Computed values

Task: estimate the SevenNet-0+D3(BJ) (machine-learned potential) result for orthorhombic dicalcium silicide (-1% uniaxial strain along [010]).
Answer: atomic volume 26.3 Å³ per atom

Task: estimate the MACE-MPA-0 (machine-learned potential) result for InAlO3 (#146) (+2.25% biaxial strain in the (0001) plane, other dimensions held).
Answer: E(ε) − E(0) 15.79 meV/atom and average in-plane stress (σ_xx + σ_yy)/2 (tensile > 0) 9.586 GPa

Q: What does DFT-PBEsol give for rubidium azide (#123) (remark: without LO-TO splitting)?
A: The highest-frequency Γ mode without LO–TO splitting is 2196 cm^-1.
Experiment gives RbN3 (I4/mcm) a highest zone-centre phonon of 2008 cm⁻¹ (infrared).

Q: What does DFT-PBEsol give for Mg5HgSTe2Se3 (#8) (+2.4% biaxial strain in the (100) plane, other dimensions held)?
A: The directional harmonic mean hole mass ⟨1/m_h*⟩⁻¹ is 0.398 m_0, the E(ε) − E(0) is 9.367 meV/atom and the average in-plane stress (σ_xx + σ_yy)/2 (tensile > 0) is 2.150 GPa.

Task: estimate the optB88-vdW result for CaFCl (#129) (-1.5% biaxial strain in the (001) plane).
Answer: atomic volume 17.1 Å³ per atom
In experiments on unstrained CaFCl (P4/nmm), the volume is 17.23 Å³/atom (diffraction).

Task: estimate the optB88-vdW result for NbW (#166).
Answer: calculated E_g 0.00 eV

Task: estimate the DFT (LDA) result for TiNbSi2 (Pmmm) (+1.5% uniaxial strain along [010]).
Answer: calculated E_g 0.00 eV

Q: What does PBE+U give for La3Sb3V2O14 (#1)?
A: The largest single-site spin moment (m_max) is 2.690 μB.

Task: estimate the SCAN result for SnS2 (Fd-3m).
Answer: atomic volume 23.6 Å³ per atom

Task: estimate the PET-MAD-S 1.6 (machine-learned potential) result for HfTi5Si6 (Pmmm).
Answer: atomic volume 15.0 Å³ per atom

Q: What does DFT (LDA) give for In2SbBi (#99) (-1.2% biaxial strain in the (110) plane)?
A: The atomic volume is 28.0 Å³ per atom.

Task: estimate the DFT-PBEsol result for Cs4TlF5 (#12).
Answer: directional harmonic mean hole mass ⟨1/m_h*⟩⁻¹ 5.309 m_0, Hill-averaged shear modulus G_H 12.82 GPa, VRH-averaged elastic modulus E 34.36 GPa, polycrystalline Poisson's ratio ν (Hill average) 0.340 and polycrystalline longitudinal sound velocity 3.049 km s⁻¹

Task: estimate the PET-OMAD-S (machine-learned potential) result for GaAl2Sb2As (P3m1) (+1% biaxial strain in the (10-10) plane) (remark: without LO-TO splitting).
Answer: highest-frequency Γ mode without LO–TO splitting 338 cm^-1

Task: estimate the DFT-PBEsol result for CoAgCuPd (#156) (+2.4% biaxial strain in the (0001) plane, other dimensions held).
Answer: electronic density of states near the Fermi level (within about 0.4 eV) 0.844 states/eV per atom, spin polarization near the Fermi level -59.84 %, largest single-site spin moment (m_max) 1.855 μB and average in-plane stress (σ_xx + σ_yy)/2 (tensile > 0) 6.444 GPa

Q: What does DFT-PBE give for AuCu2 (#139)?
A: The atomic volume is 14.0 Å³ per atom.

Q: What does DFT-PBE give for a nanosheet of GeBi2SeTe3 (remark: doubtful: the gap is so narrow that the bands may be crossed or inverted)?
A: The calculated direct band gap is 0.447 eV.

Task: estimate the DFT-HSE06 result for lanthanum aluminate (#140).
Answer: calculated direct band gap 5.096 eV
In the lab, LaAlO3 (R-3c) shows a band gap of 5.6 eV (single crystal, optical measurement).

Task: estimate the DFT (LDA) result for Ni2OSBr2 (#25) (at 3 GPa).
Answer: electronic density of states near the Fermi level (within about 0.2 eV) 0.496 states/eV per atom, spin polarization near the Fermi level 9.79 % and largest single-site spin moment (m_max) 0.300 μB

Q: What does r2SCAN+rVV10 give for wurtzite ZnSe (P63mc) (remark: doubtful: it includes the strain energy of another functional's geometry)?
A: The formation energy is -0.82 eV/atom.
Measurements on ZnSe (F-43m) find a formation enthalpy of -164 kJ/mol (experimental value from handbooks).

Q: What does DFT-PBEsol give for LaSi2TaO8 (#119)?
A: The atomic volume is 11.8 Å³ per atom.

Q: What does r2SCAN+D3(BJ)-ATM give for strontium titanate (#99)?
A: The atomic volume is 11.9 Å³ per atom.
In experiments on SrTiO3 (Pm-3m), the volume is 11.91 Å³/atom (diffraction).

Q: What does PET-OMat-S (machine-learned potential) give for Sc2Fe17C3 (#166)?
A: The atomic volume is 11.8 Å³ per atom.

Q: What does DFT-PBEsol give for TiWSi4 (#38) (-2% uniaxial strain along [100])?
A: The lattice parameter a is 3.796 Å, the b-axis length is 3.378 Å, the unit-cell parameter c is 12.85 Å, the density is 6.934 g/cc, the mean nearest-neighbour distance is 2.537 Å and the minimum first-shell coordination distance d_min of Ti is 2.592 Å.

Task: estimate the DFT-PBEsol result for ordered In0.5Al0.5As (#156) (+1.2% uniaxial strain along [0001]).
Answer: calculated direct band gap 0.331 eV